Simulation summary

When LiAg2VS4 [P-42m] is calculated with r2SCAN meta-GGA, the E_f is -0.74 eV atom⁻¹.

We ran r2SCAN meta-GGA on tetragonal RbInO2 [No. 122] and found that its E_f is -1.69 eV atom⁻¹.

We ran r2SCAN meta-GGA on orthorhombic LiB3O5 [No. 19] and found that its E_f is -2.54 eV atom⁻¹. In experiments on Li2B6O10 (Pna21), the formation enthalpy is -1113.7 kcal/mol (polycrystal, 298 K, solution calorimetry).

When cubic In3NbTe4 [No. 217] is calculated with r2SCAN meta-GGA, the E_f is -0.28 eV atom⁻¹.

We ran DFT (PBEsol) on Ca2Ni5O12 [P-1] and found that its E_f is -1.30 eV atom⁻¹.

When KPS3 [R3m] is calculated with r²SCAN+rVV10, the E_f is -0.73 eV atom⁻¹.

We ran DFT (PBE) on rhombohedral LaUSe2 [No. 166] and found that its E_f is -1.46 eV atom⁻¹.

We ran r2SCAN meta-GGA on orthorhombic BeAl2GeO6 [No. 31] and found that its E_f is -2.77 eV atom⁻¹.

When MnAs [F-43m] is calculated with r2SCAN meta-GGA, the E_f is -0.17 eV atom⁻¹. Experimentally, MnAs (hexagonal, P63/mmc) has a formation enthalpy of -57 kJ/mol (298 K).

We ran DFT (PBE) on MgHfO3 [R3c] and found that its E_f is -3.13 eV atom⁻¹.

We ran r2SCAN meta-GGA on elpasolite Cs2NaLuBr6 [Fm-3m] and found that its E_f is -2.08 eV atom⁻¹.

When monoclinic KFeS2 [No. 14] is calculated with r2SCAN meta-GGA, the E_f is -1.02 eV atom⁻¹.

We ran r2SCAN meta-GGA on orthorhombic RbCuF4 [No. 63] and found that its E_f is -2.19 eV atom⁻¹.

We ran r²SCAN+rVV10 on orthorhombic MnSnN2 [No. 33] and found that its E_f is -0.23 eV atom⁻¹.

When monoclinic KSb [No. 14] is calculated with DFT (PBE), the E_f is -0.45 eV atom⁻¹. Measurements on it find a formation enthalpy of -83 kJ/mol, or -0.43 eV/atom (298 K, thermochemical tables).

When (C4H8O2)(C2I4) [P-1] is calculated with r²SCAN+D4, the E_f is -0.05 eV atom⁻¹.